Simulation summary

TlGaP2 in R3m, using the TlInP2 cell parameters; PBE+D4; lowest q = 0 optical phonon frequency ν_opt (minus sign if imaginary): 64.50 1/cm
MnFeSi4 in I422; MACE-MPA-0 (machine-learned potential); isotropic shear modulus μ (Hill approximation): 68.69 GPa; E_Hill: 176.9 GPa; elastic stiffness coefficient c11: 260.6 GPa; elastic stiffness coefficient c12: 99.13 GPa; elastic stiffness coefficient c13: 82.27 GPa; elastic stiffness coefficient c33: 209.7 GPa
GaP in R-3m, at 12 GPa; LDA; mean atomic volume: 18 Å3/atom [expt.: GaP (F-43m) at ambient pressure: volume = 20.24 Å³/atom (diffraction)]
La2LuAl3O9 in Cmmm, at 3 gigapascals; r²SCAN; calculated direct gap Eg,dir: 4.164 eV